Within hybrid DFT (HSE06), the (010) surface of FeSbSe in P21/c (9.0 Å film) is found to have a calculated smallest direct gap of 0.996 eV.
rhombohedral ScYCSe in R3m was studied in EV93, where its calculated smallest direct gap equals 0.649 eV.
Within DFT (LDA), rhombohedral Mo<sub>4</sub>Se<sub>7</sub>S in R3m is found to have a calculated smallest direct gap of 1.325 eV.
Within r2SCAN-L, the (111) surface of ceria (CeO<sub>2</sub>) in Fm-3m (t<sub>film</sub> = 12.5 Å) is found to have a calculated smallest direct gap of 1.968 eV. In the lab, bulk CeO2 (fluorite, Fm-3m) shows a smallest direct gap of 3.37 eV (powder, diffuse reflectance).
the (10-10) hexagonal NaGeP surface in P6<sub>3</sub>mc (t<sub>film</sub> = 12.5 Å) was studied in DFT (r2SCAN), where its calculated smallest direct gap equals 0.852 eV.
Within EV93, the (010) surface of FeAsTe in P21/c (9.1 Å film) (remark: doubtful: the gap is so narrow that the bands may be crossed or inverted) is found to have a calculated smallest direct gap of 0.094 eV.
the (11-20) rhombohedral Al<sub>4</sub>InAsSb<sub>4</sub> surface in R3m (t<sub>film</sub> = 6.5 Å) was studied in HISS, where its calculated smallest direct gap equals 0.950 eV.
Within r2SCAN+D3(BJ)-ATM, the (110) monoclinic BaI<sub>2</sub>O<sub>6</sub> surface in C2/c (t<sub>film</sub> = 12.3 Å) is found to have a calculated smallest direct gap of 4.179 eV.
YBiO3 in R-3 was studied in hybrid DFT (HSE06), where its calculated smallest direct gap equals 4.006 eV. Experimentally, YBiO3 (defective fluorite-type cubic, Fm-3m) has a smallest direct gap of 3.6 eV (film, spectroscopic ellipsometry and optical transmission).
orthorhombic Ge<sub>3</sub>Si in Pmc2<sub>1</sub> was studied in HSE12, where its calculated smallest direct gap equals 0.969 eV.
Within DFT (PBEsol), the (100) tetragonal Ag<sub>2</sub>MgGeO<sub>4</sub> surface in I-4 (t<sub>film</sub> = 5.0 Å) is found to have a calculated smallest direct gap of 1.096 eV.
Within HSE06+D3, PdSnSe4 in C2/m is found to have a calculated smallest direct gap of 0.995 eV.